Calculated properties

| Crystal | Symmetry | experiment | Theory | Remark | Result |
|---|---|---|---|---|---|
| EuSe<sub>2</sub> (europium diselenide) | I4/mcm, tetragonal | saturation moment per atom 2.333 μB (tetragonal, single crystal, in a saturating field, 2 K, isothermal magnetisation) | AM05 | in its own antiferromagnetic order | magnetic moment 0.00 μB per atom |
| PdGa | P2<sub>1</sub>3, cubic | - | r2SCAN+D4 | - | longitudinal sound speed 4.83 km s⁻¹; v<sub>T</sub> 2.42 km s⁻¹; T<sub>D</sub> 331 K |
| Ru2VSi | Fm-3m | - | PBE0 | - | m<sub>spin</sub>(V) 1.04 Bohr magnetons |
| tetragonal tungsten disilicide | - | formation enthalpy -22.2 kcal/mol (298 K, listed as formation energy) | PBE | - | formation enthalpy -0.34 eV per atom |